Q: What does PBEsol+D3(BJ) give for cubic Laves phase CaAl₂?
A: The Poisson's ratio (Hill) is 0.192, the longitudinal sound speed in the polycrystalline material is 7.128 km s⁻¹, the transverse sound velocity v_t of the polycrystalline aggregate is 4.401 km s⁻¹ and the elastic-constant Debye temperature T_D is 532.3 K.

Task: estimate the LDA result for cubic BaTiO₃ (Pm-3m).
Answer: Poisson's ratio (Hill) 0.235, longitudinal sound speed in the polycrystalline material 7.576 km s⁻¹, transverse sound velocity v_t of the polycrystalline aggregate 4.458 km s⁻¹ and elastic-constant Debye temperature T_D 636.5 K
In experiments on BaTiO3 (P4mm), the longitudinal speed of sound is 5470 m/s (298 K, poled ceramic, along poling axis, constant D (piezoelectrically stiffened)) and the transverse speed of sound is 3160 m/s (298 K, poled ceramic, constant D (piezoelectrically stiffened)). In experiments on BaTiO3 (tetragonal, P4mm), the Poisson's ratio is 0.332 (polycrystal, 293 K).

Q: What does rev-vdW-DF2 give for BSb (F-43m)?
A: The Poisson's ratio (Hill) is 0.161, the calculated Vickers hardness (empirical relation) is 12.74 GPa, the longitudinal sound speed in the polycrystalline material is 5.917 km s⁻¹, the transverse sound velocity v_t of the polycrystalline aggregate is 3.762 km s⁻¹ and the elastic-constant Debye temperature T_D is 465.9 K.

Task: estimate the GFN1-xTB (tight binding) result for AgI (Fm-3m).
Answer: Poisson's ratio (Hill) 0.370, longitudinal sound speed in the polycrystalline material 3.478 km s⁻¹, transverse sound velocity v_t of the polycrystalline aggregate 1.578 km s⁻¹ and elastic-constant Debye temperature T_D 172.6 K
In the lab, AgI (B3, F-43m) shows a longitudinal speed of sound of 2.28 km/s (polycrystal) and a transverse speed of sound of 0.86 km/s (polycrystal). In the lab, AgI (zincblende, F-43m) shows a Debye temperature of 134 K. In the lab, AgI (β, P63mc) shows a Poisson's ratio of 0.4.

Q: What does PBE give for β-SiC?
A: The Poisson's ratio (Hill) is 0.154, the calculated Vickers hardness (empirical relation) is 28.95 GPa, the longitudinal sound speed in the polycrystalline material is 12.14 km s⁻¹, the transverse sound velocity v_t of the polycrystalline aggregate is 7.759 km s⁻¹ and the elastic-constant Debye temperature T_D is 1161 K.
As measured, it has a Poisson's ratio of 0.14 (3C (β)), a Knoop hardness of 2670 kgf/mm², or 26.18 GPa (beta (3C), 293 K, 100 g load, polished, parallel to (100)), a longitudinal speed of sound of 11.2 km/s (cubic) and a Debye temperature of 1200 K (3C, 300 K). As measured, SiC (phase not stated) has a transverse speed of sound of 7.6 km/s (macroscopically isotropic).

Q: What does GFN1-xTB (tight binding) give for c-TiS₂?
A: The Poisson's ratio (Hill) is 0.246, the longitudinal sound speed in the polycrystalline material is 4.089 km s⁻¹, the transverse sound velocity v_t of the polycrystalline aggregate is 2.373 km s⁻¹ and the elastic-constant Debye temperature T_D is 294.9 K.
Measurements on TiS2 (P-3m1) find a Debye temperature of 234 K (calorimetric, from T^3 term, counting one atom per mole, low-temperature heat capacity).

Task: estimate the revPBE+D3(BJ) result for cubic RbPbBr₃ (Pm-3m).
Answer: Poisson's ratio (Hill) 0.308

Q: What does PBEsol give for LiMgF3 (Pm-3m)?
A: The Poisson's ratio (Hill) is 0.263, the longitudinal sound speed in the polycrystalline material is 7.220 km s⁻¹, the transverse sound velocity v_t of the polycrystalline aggregate is 4.094 km s⁻¹ and the elastic-constant Debye temperature T_D is 598.2 K.

Q: What does PBEsol+D3(BJ) give for Cd (Fm-3m)?
A: The Poisson's ratio (Hill) is 0.465.
When Cd (hcp, P63/mmc) is measured, the Poisson's ratio is 0.29.

Task: estimate the optB88-vdW result for CaSnO₃ (Pm-3m) (on the lattice of SrSnO3).
Answer: Poisson's ratio (Hill) 0.229, longitudinal sound speed in the polycrystalline material 6.723 km s⁻¹, transverse sound velocity v_t of the polycrystalline aggregate 3.986 km s⁻¹ and elastic-constant Debye temperature T_D 545.5 K
Experiment gives unstrained CaSnO3 (orthorhombic, Pnma) a longitudinal speed of sound of 6.97 km/s (polycrystal) and a transverse speed of sound of 4.02 km/s (polycrystal).

Q: What does TPSS give for zinc-blende InP (F-43m)?
A: The Poisson's ratio (Hill) is 0.281, the calculated Vickers hardness (empirical relation) is 4.644 GPa, the longitudinal sound speed in the polycrystalline material is 4.689 km s⁻¹, the transverse sound velocity v_t of the polycrystalline aggregate is 2.587 km s⁻¹ and the elastic-constant Debye temperature T_D is 288.5 K.
Measurements on InP (F-43m) find a Poisson's ratio of 0.292 (isotropic average of measured elastic constants), a Vickers hardness of 530 kgf/mm², or 5.2 GPa (single crystal), a longitudinal speed of sound of 4.99 km/s, a transverse speed of sound of 3.1 km/s (zincblende, 300 K) and a Debye temperature of 321 K (zincblende, 0 K).

Q: What does PBE give for sphalerite-type CdSe (on the lattice of HgSe)?
A: The Poisson's ratio (Hill) is 0.326, the longitudinal sound speed in the polycrystalline material is 3.401 km s⁻¹, the transverse sound velocity v_t of the polycrystalline aggregate is 1.729 km s⁻¹ and the elastic-constant Debye temperature T_D is 183.6 K.
In the lab, unstrained CdSe (P63mc) shows a Poisson's ratio of 0.37, a longitudinal speed of sound of 3.86 km/s (single crystal, 300 K, piezoelectrically active mode), a transverse speed of sound of 1.622 km/s (polycrystal, 295 K, ultrasonic pulse-echo) and a Debye temperature of 181 K.

Task: estimate the LDA result for RbHgBr3 (Pm-3m).
Answer: Poisson's ratio (Hill) 0.351, longitudinal sound speed in the polycrystalline material 2.994 km s⁻¹, transverse sound velocity v_t of the polycrystalline aggregate 1.435 km s⁻¹ and elastic-constant Debye temperature T_D 150.8 K

Q: What does PBE give for zinc-blende SiGe (F-43m)?
A: The Poisson's ratio (Hill) is 0.195, the calculated Vickers hardness (empirical relation) is 8.482 GPa, the longitudinal sound speed in the polycrystalline material is 6.263 km s⁻¹, the transverse sound velocity v_t of the polycrystalline aggregate is 3.854 km s⁻¹ and the elastic-constant Debye temperature T_D is 451.1 K.

Q: What does PW91 give for AlN (F-43m)?
A: The Poisson's ratio (Hill) is 0.242, the calculated Vickers hardness (empirical relation) is 18.38 GPa, the longitudinal sound speed in the polycrystalline material is 10.57 km s⁻¹, the transverse sound velocity v_t of the polycrystalline aggregate is 6.170 km s⁻¹ and the elastic-constant Debye temperature T_D is 926.2 K.
As measured, AlN (P63mc) has a Poisson's ratio of 0.25 (ceramic, hot-pressed), a Knoop hardness of 11.8 GPa (ceramic), a longitudinal speed of sound of 11 km/s and a transverse speed of sound of 6280 m/s, or 6.28 km/s (ceramic). As measured, AlN (wurtzite, P63mc) has a Debye temperature of 950 K (0 K, calorimetric).

Task: estimate the PBEsol result for CaTaO₃ (Pm-3m).
Answer: Poisson's ratio (Hill) 0.363, longitudinal sound speed in the polycrystalline material 6.358 km s⁻¹, transverse sound velocity v_t of the polycrystalline aggregate 2.951 km s⁻¹ and elastic-constant Debye temperature T_D 424.4 K

Q: What does PBEsol give for simple cubic Sb?
A: The Poisson's ratio (Hill) is 0.334.
Experiment gives Sb (rhombohedral, R-3m) a Poisson's ratio of 0.33 (polycrystal, derived from measured elastic moduli).

Q: What does PBE give for SnSi₃Ge₄ (P-43m)?
A: The Poisson's ratio (Hill) is 0.203, the calculated Vickers hardness (empirical relation) is 7.219 GPa, the longitudinal sound speed in the polycrystalline material is 5.468 km s⁻¹, the transverse sound velocity v_t of the polycrystalline aggregate is 3.338 km s⁻¹ and the elastic-constant Debye temperature T_D is 381.1 K.

Task: estimate the PBE result for BaTaO₃ (Pm-3m).
Answer: Poisson's ratio (Hill) 0.275, longitudinal sound speed in the polycrystalline material 5.897 km s⁻¹, transverse sound velocity v_t of the polycrystalline aggregate 3.284 km s⁻¹ and elastic-constant Debye temperature T_D 452.5 K

Task: estimate the PBE result for In₄AsP₃ (P-43m).
Answer: Poisson's ratio (Hill) 0.278, calculated Vickers hardness (empirical relation) 4.485 GPa, longitudinal sound speed in the polycrystalline material 4.487 km s⁻¹, transverse sound velocity v_t of the polycrystalline aggregate 2.490 km s⁻¹ and elastic-constant Debye temperature T_D 274.7 K

Task: estimate the PBE result for zinc-blende GaBi (F-43m).
Answer: Poisson's ratio (Hill) 0.269, longitudinal sound speed in the polycrystalline material 3.022 km s⁻¹, transverse sound velocity v_t of the polycrystalline aggregate 1.699 km s⁻¹ and elastic-constant Debye temperature T_D 174.7 K

Q: What does PBEsol give for Hf3NbC4 (Pm-3m)?
A: The Poisson's ratio (Hill) is 0.203, the longitudinal sound speed in the polycrystalline material is 6.770 km s⁻¹, the transverse sound velocity v_t of the polycrystalline aggregate is 4.133 km s⁻¹ and the elastic-constant Debye temperature T_D is 595.7 K.

Q: What does PBEsol give for fcc Cu?
A: The Poisson's ratio (Hill) is 0.341, the longitudinal sound speed in the polycrystalline material is 5.111 km s⁻¹, the transverse sound velocity v_t of the polycrystalline aggregate is 2.511 km s⁻¹ and the elastic-constant Debye temperature T_D is 373.5 K.
Measurements on it find a Poisson's ratio of 0.343 (A1 (fcc)), a longitudinal speed of sound of 4660 m/s (ultrasonic), a transverse speed of sound of 2325 m/s (293 K) and a Debye temperature of 343 K (compiled low-temperature limit).

Task: estimate the PBE result for B2 IrAl.
Answer: Poisson's ratio (Hill) 0.326, longitudinal sound speed in the polycrystalline material 5.140 km s⁻¹, transverse sound velocity v_t of the polycrystalline aggregate 2.612 km s⁻¹ and elastic-constant Debye temperature T_D 364.1 K